Crystal	Space group	System	Theory	Remark	V/N [Å³ per atom]	experiment
In<sub>3</sub>Al<sub>3</sub>Sb<sub>3</sub>PAs<sub>2</sub>	Cm, monoclinic	at a pressure of 1.5 GPa	DFT (PBEsol)	-	27.1	-
TiReSi	P-62m, hexagonal	uniaxial strain ∥ [0001]: +3%	DFT (r2SCAN)	-	14.5	-
AgCuIn<sub>2</sub>Se<sub>2</sub>S<sub>2</sub>	P-4, tetragonal	(100) biaxial strain, ε = -0.8%	DFT (PBE)	-	25.1	-
HfZrS<sub>4</sub>	I-4m2, tetragonal	-	DFT (PBEsol)	-	22.7	-
Cu<sub>2</sub>Co<sub>3</sub>Pt	Cmmm, orthorhombic	-	EAM (force field)	doubtful: it relaxed to a cell whose proportions differ from the given one's by over 8%	11.6	-
Ti3W2Si3	P63/mcm	-	DFT (PBEsol)	-	14.9	-
Al<sub>3</sub>AgSn	Cm, monoclinic	at a pressure of 2.5 GPa	SevenNet-l3i5 (machine-learned potential)	doubtful	18.6	-
MgTi	R-3m	-	PET-OMat-S (machine-learned potential)	-	19.1	-
Sn<sub>2</sub>CSe<sub>6</sub>	C222, orthorhombic	-	DFT (PBE)	-	36.1	-
Ta<sub>2</sub>CSi	R-3m, rhombohedral	-	PET-OMAD-S (machine-learned potential)	-	13.7	-
SnSSe	C2/m, monoclinic	uniaxial strain ∥ [010]: -1%	PBE+D3(BJ)	-	24.0	-
Sn2Ge3Si3	P3m1	-	SevenNet-l3i5 (machine-learned potential)	-	25.1	-
In3Al2As2Sb3	Imm2	-1.5% biaxial strain in the (001) plane	MACE-MPA-0 (machine-learned potential)	-	30.3	-
Co<sub>2</sub>Pt<sub>3</sub>PdSi<sub>3</sub>	Amm2, orthorhombic	-	PET-OMat-S (machine-learned potential)	-	13.8	-
cubic SbNa3	Fm-3m	-	DFT (PBE)	-	26.7	SbNa3 (P63/mmc): volume = 29.48 Å³/atom (diffraction)
Ag<sub>2</sub>ClBr	P3m1, trigonal	-	DFT (PBE)	-	29.6	-
Cs3ZnCl5	I4/mcm	+1.5% uniaxial strain along [100]	DFT (PBEsol)	-	33.4	unstrained Cs3ZnCl5 (I4/mcm): volume = 34.39 Å³/atom (292 K, diffraction)
lanthanum lutetium oxide	P3m1, trigonal	-	WC	-	14.1	-
Pd<sub>2</sub>AuBi	Fm-3m, cubic	-	DFT (PBEsol)	-	17.7	-
WNiAl3	I4mm	at 5 GPa	DFT (PBE)	-	13.8	-
GeC<sub>3</sub>O<sub>8</sub>	C2, monoclinic	uniaxial strain ∥ [100]: +1%	DFT (PBEsol)	-	8.9	-
Ti3TaSi8	Cm	-	DFT (PBE)	-	14.5	-
NbTiGa<sub>6</sub>	C2/m, monoclinic	-	DFT (PBE)	-	16.1	-
MgCdZn2O4	P3m1	P3m1 order with 30% unlike pairs	DFT (PBE)	-	13.4	-